DFT results

With r²SCAN, we obtain for Zn2SnSiO6 [R3] a hole effective mass mh* harmonically averaged over directions of 2.499 m0.

With mBEEF, we obtain for MnCo4Al2In [Pmmm] a computed E_gap of 0.0 eV.

Calculations on NbPt3S3Se5 [P3m1] with GFN1-xTB (tight binding) (remark: doubtful: this method may have relaxed the cell to another structure than the given one) yield a computed E_gap of 0.0 eV.

Calculations on Y6As5S [C2/m] ((001)-plane biaxial strain: +3%) with LAK yield a computed E_gap of 0.0 eV.

Calculations on MnPd2Al [P4/mmm] with LDA (remark: not the ground state) yield a total magnetic moment per atom of 1.0 μB per atom.

With PBEsol, we obtain for Fe3Cu2Co2 [C2/m] a formation energy per atom of 0.1 eV per atom.

With PBEsol, we obtain for RhPt5 [Cmmm] a K0 of 289 GPa.

Calculations on Co8P8Te5Se3 [P1] (under biaxial strain of -3% in the (001) plane, other dimensions fixed) with PBEsol yield an electron band mass of 1.53 m0.

With r²SCAN, we obtain for MnCo2Fe9 [P4/mmm] (remark: doubtful: it relaxed to a cell whose proportions differ from the given one's by over 8%; without LO-TO splitting) a highest Γ-point phonon frequency of 339 cm-1.

Calculations on rhombohedral boron nitride (P = 3 GPa) with r2SCAN+rVV10 yield an electron band mass of 0.46 m0.

With PET-OMat-S (machine-learned potential), we obtain for FeNiPt2 [P-1] a lowest optical phonon frequency at Γ (imaginary shown as negative) of 77.52 cm-1.

Calculations on Hf2SSe3 [P3m1] (-1% biaxial strain in the (0001) plane) with rev-vdW-DF2 yield an average volume per atom of 24 Å3/atom.

Calculations on MgLi2SiS4 [I-42m] with SCAN yield an electron band mass of 0.54 m0.

With PBEsol, we obtain for Y2NiGe3 [P6/mmm] ((11-20)-plane biaxial strain: +3%) an average volume per atom of 20 Å3/atom.

With r²SCAN, we obtain for Ga2AlN2P [P3m1] (P = 20 GPa) a computed E_gap of 0.0 eV.

Calculations on Sc2TaNbO8 [P2] with SevenNet-l3i5 (machine-learned potential) yield a K0 of 169 GPa.

With HSE06, we obtain for wurtz-kesterite Ag2ZnSiS4 (P = 1.5 GPa) an electron band mass of 0.23 m0.

With r²SCAN, we obtain for Mo3Si4C7 [R3m] (P = 10 GPa) an average volume per atom of 11 Å3/atom.

With r2SCAN+D3(BJ), we obtain for BaSiP2O8 [C2/m] (remark: doubtful: it includes the strain energy of another functional's geometry) a formation energy per atom of -2.8 eV per atom.

Experimentally, LaPd3 (Pm-3m) has a volume of 18.85 Å³/atom (diffraction). Calculations on L12 LaPd3 [Pm-3m] with PBEsol yield an average volume per atom of 18 Å3/atom.

With revTPSS, we obtain for MgPb2Sn2Se5 [R3m] (remark: doubtful: it includes the strain energy of another functional's geometry) a formation energy per atom of -0.7 eV per atom.

Calculations on lanthanum orthotantalate [I41/a] (P = 5 GPa) with r²SCAN yield an electron band mass of 2.00 m0.

With r2SCAN+D3(BJ), we obtain for Hf3S5Te [P3m1] a computed E_gap of 0.0 eV.

Calculations on VNi6Si [P4/mmm] with MS0 yield a computed E_gap of 0.0 eV.